{"compound": "Al₃CuY₂", "space_group": "Cm", "method": "MACE-MPA-0 (machine-learned potential)", "average volume per atom [Å³/atom]": 20.4}
{"compound": "Zr₃In", "space_group": "I4/mmm", "method": "HISS", "remark": "without LO-TO splitting", "ω_max(Γ) [cm^-1]": 221}
{"compound": "CGe₂Si₅", "space_group": "P3m1", "system": "[112̄0], [11̄00] shear strain component = +0.75%", "method": "HSE", "E(ε) − E(0) [meV atom⁻¹]": 0.194, "shear stress component [GPa]": 0.483}
{"compound": "Mg2VN3", "space_group": "C2/c", "method": "GGA-PBEsol", "harmonic mean of the directional hole effective masses [mₑ]": 0.484}
{"compound": "W2MoS6", "space_group": "Cm", "method": "GFN1-xTB (tight binding)", "remark": "doubtful: it relaxed to a cell whose proportions differ from the given one's by over 8%", "average volume per atom [Å³/atom]": 17.1}
{"compound": "MnCo", "space_group": "Pm3̄m", "method": "HSE", "electronic DOS in a window of about ±0.2 eV centered on the Fermi energy [states/eV per atom]": 0.868, "electron spin polarization in an energy window around E_F [%]": -68.88, "highest spin moment of any atom [μ_B]": 3.992}
{"compound": "BaFI", "space_group": "P6̄m2", "measured": "BaFI (P4/nmm): volume 28.74 Å³/atom (diffraction)", "method": "r²SCAN", "average volume per atom [Å³/atom]": 30.3}
{"compound": "Nb8Hf", "space_group": "I4/mmm", "method": "rev-vdW-DF2", "electronic DOS in a window of about ±0.2 eV centered on the Fermi energy [states/eV per atom]": 1.502}